First-principles data

## ordered Si<sub>0.5</sub>Ge<sub>0.25</sub>Sn<sub>0.25</sub> (space group P3m1, no. 156), at 4 GPa
MACE-MPA-0 (machine-learned potential) results
volume: 23.5 Å³ per atom

## L10 CoNi (space group P4/mmm, no. 123)
DFT (LDA) results
density of states within about 0.2 eV of the Fermi level: 1.121 states/eV per atom
mean Fermi velocity: 3.369 10⁵ m/s
spin polarisation near the Fermi level: -73.75 %
largest spin moment on one atom: 1.689 μB
observed: CoNi (alloy, Fm-3m): ordered moment 1.8 μB (for Co, neutron diffuse scattering)

## Al3 C1 Os2 (space group Pmn2<sub>1</sub>, no. 31), at 8 GPa
DFT-PBE results
volume: 13.8 Å³ per atom

## W2S3Se (space group Cm), at 3 GPa
PET-OMat-S+D3(BJ) (machine-learned potential) results
volume: 17.3 Å³ per atom